Calculated properties

Within r²SCAN, orthorhombic Ba₄ClS₃ [#65] is found to have a net magnetic moment of 0.00 μB/atom. Within r2SCAN+U+rVV10, rhombohedral V₃MoO₆ (vanadium molybdenum oxide) [#146] is found to have a bulk modulus of 220 GPa. Measurements on B2W (P63/mmc) find a volume of 8.91 Å³/atom (diffraction). hP12-B₂W was studied in r²SCAN, where its volume equals 9.1 Å³/atom. tetragonal Fe-Ni-Rh compound Fe₄Ni₁₅Rh [#123] was studied in r²SCAN, where its largest atomic moment equals 3.20 μB, its magnetisation equals 1.30 T, its size of the spin polarisation at Fermi level equals 61 % and its lead of parallel spins over the best other order equals 16 meV per magnetic atom. MgRhGe2 [Cmcm] was studied in r²SCAN (remark: the crystal is unstable), where its energy to give off solid Mg equals 0.53 eV per Mg atom. Within diffusion Monte Carlo on cohesion (with LDA's fixed nodes, against r2SCAN), RbSc2F7 [Cmmm] is found to have a correction by diffusion Monte Carlo to the cohesive energy of 0.00 eV per atom. cubic ordered Mg₀.₇₅Zn₀.₂₅S [#215] was studied in r2SCAN+rVV10, where its density equals 2.55 g/cm³, its energy above competing phases equals 56 meV/atom and its cohesive energy equals 3.89 eV/atom. monoclinic F₂O₂Sr₂ [#12] was studied in HSE06, where its calculated least direct gap equals 5.34 eV. Within r2SCAN+U, the (0001) surface plane of rhombohedral SrNi₄O₈ (strontium nickel oxide) [#166] is found to have an ionization energy of 2.63 eV. The (032) surface of Ag2BeSiS4 [Pc] was studied in r²SCAN (remark: perhaps lowered by a distortion), where its surface energy equals 0.36 J/m2. tetragonal Ni-Zn compound NiZn₃ [#139] was studied in r²SCAN, where its net magnetic moment equals 0.00 μB/atom. Within diffusion Monte Carlo on cohesion (with LDA's fixed nodes), rhombohedral CFO₃Rb₃ [#167] is found to have a cohesive energy by diffusion Monte Carlo of 4.55 eV per atom. Pu3Co [Cmcm] was studied in r²SCAN, where its largest atomic moment equals 4.96 μB, its magnetisation equals 0.00 T, its size of the spin polarisation at Fermi level equals 0.00 % and its lead of parallel spins over the best other order equals -18 meV per magnetic atom. Within r²SCAN, orthorhombic MgScCrS₄ (magnesium scandium chromium sulfide) [#74] is found to have a formation energy of -1.64 eV/atom. When TlCuSe2 (I-42d) is measured, the formation enthalpy is -97.2 kJ/mol (298 K, EMF). Within r²SCAN, tetragonal TlCuSe₂ (thallium copper selenide) [#122] is found to have a formation energy of -0.30 eV/atom. monoclinic Ca₃NiGe₃ (calcium nickel germanide) [#12] was studied in r²SCAN, where its density equals 4.32 g/cm³, its energy above competing phases equals 8 meV/atom, its cohesive energy equals 3.90 eV/atom and its states at Fermi level equals 0.36 per eV per atom. The (111) surface plane of tetragonal AsCuHfSi [#129] was studied in r²SCAN, where its work function equals 4.37 eV. hexagonal YN (yttrium nitride) [#194] was studied in r2SCAN+rVV10, where its net magnetic moment equals 0.00 μB/atom. tetragonal La₂SbTe₃ [#129] was studied in r2SCAN+rVV10, where its volume equals 31.5 Å³/atom. Within r²SCAN, cubic NaDy₃S₄ (sodium dysprosium sulfide) [#221] (remark: 4f moments left out) is found to have a net magnetic moment of 0.00 μB/atom. Within r2SCAN+rVV10, rhombohedral ordered PbSe₀.₂₅S₀.₇₅ [#166] is found to have a net magnetic moment of 0.00 μB/atom. hexagonal Th-Fe-Co compound ThFe₄Co [#187] was studied in r²SCAN, where its net magnetic moment equals 1.81 μB/atom. Within r²SCAN, tetragonal Fe-Ga-Al compound FeGaAl [#129] is found to have a shear modulus of 96 GPa and a Young's modulus of 229 GPa. hexagonal GaMnNi was studied in r²SCAN, where its density equals 7.84 g/cm³, its energy above competing phases equals -29 meV/atom, its cohesive energy equals 3.93 eV/atom and its states at Fermi level equals 0.39 per eV per atom.